First-principles data

Q: What does DFT (LDA) give for K1 P1 Sn1 (R3m)?
A: The volume is 28 Å³ per atom.

Task: estimate the PET-OMat-S+D3(BJ) (machine-learned potential) result for Ag1 Hg2 S1 Sc1 Se3 (Cm).
Answer: volume 27 Å³ per atom

Q: What does PET-OMat-S (machine-learned potential) give for Co3 Cu1 Nb1 Ta1 (R3m)?
A: The volume is 13 Å³ per atom.

Q: What does WC give for L12 NiAu3 (Pm-3m)?
A: The volume is 16 Å³ per atom.

Task: estimate the PET-OMAD-S+D3(BJ) (machine-learned potential) result for Be1 Se4 Zn3 (P-43m).
Answer: volume 20 Å³ per atom

Q: What does GFN1-xTB (tight binding) give for BP (P-6m2) (remark: doubtful: it relaxed to a cell whose proportions differ from the given one's by over 8%)?
A: The volume is 11 Å³ per atom.
Experimentally, BP (F-43m) has a volume of 11.68 Å³/atom (diffraction).

Q: What does DFT (r2SCAN) give for Br4 In2 K1 Na1 (P2/m)?
A: The volume is 34 Å³ per atom.

Task: estimate the DFT (PBEsol) result for CsY2TlS4 (P-6m2).
Answer: volume 26 Å³ per atom

Q: What does DFT (PBEsol) give for Co1 Fe1 Si1 Sn3 (C2)?
A: The volume is 16 Å³ per atom.

Task: estimate the DFT (PBEsol) result for CdHg2ZnS4 (Cm) (-1% uniaxial strain along [100]).
Answer: volume 23 Å³ per atom

Q: What does GAM give for Al9 Mo1 Nb1 Ta1 (Fmm2)?
A: The volume is 15 Å³ per atom.

Q: What does r2SCAN+D3(BJ) give for Cu2 La1 Zn2 (I4/mmm) (under biaxial strain of +3% in the (110) plane)?
A: The volume is 18 Å³ per atom.

Q: What does PET-OMat-S (machine-learned potential) give for B2 Ni1 Rh2 Sc1 (Cccm)?
A: The volume is 12 Å³ per atom.

Task: estimate the DFT (LDA) result for Pt1 Ti3 (Pm-3n) (under biaxial strain of -2% in the (111) plane).
Answer: volume 15 Å³ per atom
As measured, unstrained Pt1 Ti3 (Pm-3n) has a volume of 15.91 Å³/atom (diffraction).

Q: What does DFT (r2SCAN) give for K3 Sb1 Te3 (R3m)?
A: The volume is 40 Å³ per atom.
Measurements on K3 Sb1 Te3 (P213) find a volume of 40.09 Å³/atom (diffraction).

Q: What does DFT (r2SCAN) give for Ba1 Ga2 Se2 Te2 (Cccm)?
A: The volume is 33 Å³ per atom.

Task: estimate the SCAN+rVV10 result for Ag1 In1 Zr6 (Pm-3).
Answer: volume 21 Å³ per atom

Task: estimate the DFT (r2SCAN) result for YZrCu2In2 (P-6m2).
Answer: volume 20 Å³ per atom

Task: estimate the r2SCAN+SOC result for Hg5Se3Te2 (R3m).
Answer: volume 32 Å³ per atom

Q: What does DFT (r2SCAN) give for SrCa5P3At3 (Cm) (at 6 GPa)?
A: The volume is 28 Å³ per atom.

Task: estimate the MS0 result for Au3 Cs1 Rb2 Sb2 (R-3m).
Answer: volume 35 Å³ per atom

Q: What does DFT (LDA) give for B2 PdIn?
A: The volume is 17 Å³ per atom.

Task: estimate the hybrid DFT (HSE06) result for Mo1 V5 (P-3m1).
Answer: volume 13 Å³ per atom

Q: What does OFR2 give for AlGeS2 (R-3m)?
A: The volume is 19 Å³ per atom.